First-principles data

[LDA] MnSe [I-4m2], biaxially strained by -1% in the (110) plane: εzz (z normal to the (110) plane) = 1.521 %
[GGA-PBE] VWO4 [Cmmm], -1% uniaxial strain parallel to [010]: density of states within about 0.2 eV of the Fermi energy = 0.451 states/eV per atom, near-EF spin polarization = 59.42 %, largest on-site spin moment = 1.672 μB, strain energy = 1.474 meV per atom, uniaxial normal stress (compression negative) = -3.957 GPa
[RPBE] rhombohedral GeTe, uniaxially strained by +2.4% along [0001], zero transverse strain (remark: without LO-TO splitting): highest-frequency Γ mode without LO–TO splitting = 155 1/cm; vs lab value: unstrained GeTe (rhombohedral, R3m): highest zone-centre phonon = 122 cm⁻¹ (A1 mode, Raman)
[PBE+D3] LaCeCu2Sn2 [P-3m1]: largest on-site spin moment = 0.760 μB
[r²SCAN] Al2GaN3 [C222], biaxially strained by +3% in the (100) plane: calculated bandgap energy = 3.44 eV; vs lab value: Al2GaN3 (alloy, P63mc): band gap = 4.87 eV (film, optical transmittance and reflectance)
[r²SCAN] Al2ScB2N5 [R3m]: calculated bandgap energy = 2.76 eV
[GGA-PBEsol] ordered Hf0.5Zr0.5S2 [P-3m1], -3% uniaxial strain parallel to [1-100]: direction-averaged hole mass mh (harmonic mean) = 0.422 mₑ
[optB88-vdW] scheelite-type HfGeO4 (remark: doubtful): direction-averaged hole mass mh (harmonic mean) = 2.040 mₑ
[rSCAN] LaLuAl2O6 [R32], +2.4% biaxial strain in the (0001) plane: direction-averaged hole mass mh (harmonic mean) = 0.946 mₑ
[GGA-PBEsol] In2GaP2Sb [I4mm]: calculated bandgap energy = 0.00 eV
[r²SCAN] D03 AlFe3: frequency of the lowest Γ-point optical mode (negative values denote imaginary frequencies) = 180.2 1/cm
[GGA-PBEsol] TiSi6C7 [R3m], biaxially strained by -0.75% in the (0001) plane: εzz (z normal to the (0001) plane) = 0.226 %